Calculated properties

Compound & Symmetry & Case & Functional & Volume per atom [A^3/atom] & expt. \\
\hline
Hg₃Zn₃P₄ & P-43m, cubic & - & PET-OMat-S (machine-learned potential) & 21.9 & - \\
Cd₂BeSSe₂ & I-4m2, tetragonal & - & SevenNet-l3i5 (machine-learned potential) & 24.2 & - \\
Ta2AsP & Imm2 & +1.6% biaxial strain in the (100) plane & MACE-MPA-0 (machine-learned potential) & 16.8 & - \\
Li₄AsH & I4₁/a, tetragonal & -2.25% [001] uniaxial strain & PET-MAD-S 1.6+D3(BJ) (machine-learned potential) & 14.5 & - \\
hcp Mg & P6₃/mmc, hexagonal & +0.75% [11-20] uniaxial strain & PBEsol & 22.5 & unstrained Mg (P63/mmc): volume 23.79 Å³/atom (diffraction) \\
MgZn5S6 & Cm & +2% uniaxial strain along [001] & PBE & 20.8 & - \\
hcp Al & - & (0001) biaxial strain, ε = -0.8% & SevenNet-l3i5 (machine-learned potential) & 16.4 & unstrained Al (Fm-3m): volume 16.60 Å³/atom (diffraction) \\
Mo₃Re₇ & P3m1, trigonal & - & MACE-MPA-0 (machine-learned potential) & 15.5 & - \\
TaNb₄C₅ & Amm2, orthorhombic & - & PET-OMat-S (machine-learned potential) & 11.7 & - \\
SiCl3 & C2/m & - & MACE-MPA-0+D3(BJ) (machine-learned potential) & 32.0 & - \\
Mo2Co & Fm-3m & - & EAM (force field) & 17.1 & - \\
Li4ZrTiSi2O10 & P4mm & - & LAK & 10.7 & - \\
CoFe & Cm & +1.6% uniaxial strain along [100] & PBEsol & 11.0 & unstrained CoFe (Pm-3m): volume 11.66 Å³/atom (diffraction) \\
Ag₂CuGe & P3m1, trigonal & at a pressure of 5 GPa & r²SCAN & 15.3 & - \\
Cd2SeS & P4/mmm & - & rev-vdW-DF2 & 21.8 & - \\
Mg₂CdZnO₄ & P4mm, tetragonal & - & r²SCAN & 10.6 & - \\
Cu₂PBr & R3m, rhombohedral & - & SevenNet-l3i5 (machine-learned potential) & 20.3 & - \\
L1₀-ordered AuAg & - & - & PBE & 17.8 & - \\
HfTiZr₂S₈ & C222, orthorhombic & - & PET-MAD-S 1.6 (machine-learned potential) & 22.9 & - \\
Sr2Co2O5 & P4/mmm & - & PBE & 12.5 & Sr2Co2O5 (Ima2): volume 13.36 Å³/atom (diffraction) \\
InGaPAs & P3m1, trigonal & - & PET-MAD-S 1.6 (machine-learned potential) & 24.3 & - \\
Sn2GeSi & Pmm2 & +1.5% biaxial strain in the (100) plane & r²SCAN & 28.5 & - \\
Sn4Pb2Se3Te3 & P2/m & at 4 GPa & r²SCAN & 28.6 & - \\
Fe6GeSi & P4/mmm & - & PBEsol & 11.2 & - \\
rhombohedral BaTiO₃ & - & - & PBEsol & 12.9 & volume 12.84 Å³/atom (diffraction) \\
AlVC₂ & P3m1, trigonal & - & PBEsol & 10.5 & - \\
B1 ScS & - & (110) biaxial strain, ε = +1.5% & r²SCAN & 18.0 & unstrained ScS (Fm-3m): volume 17.23 Å³/atom (diffraction) \\
SnBi₂S₆ & R3, rhombohedral & (0001) biaxial strain, ε = +1% & PBE+D3(BJ) & 25.6 & - \\
Si₂GeSn & P3m1, trigonal & (0001) biaxial strain, ε = -2% & SevenNet-0 (machine-learned potential) & 23.9 & - \\
monoclinic MgWO₄ & - & - & revPBE & 11.7 & volume 11.00 Å³/atom (diffraction) \\
Ti₂Au₃In₃ & Amm2, orthorhombic & - & PBEsol & 18.2 & - \\
SnGeSeTe & Pm, monoclinic & - & rev-vdW-DF2 & 27.8 & - \\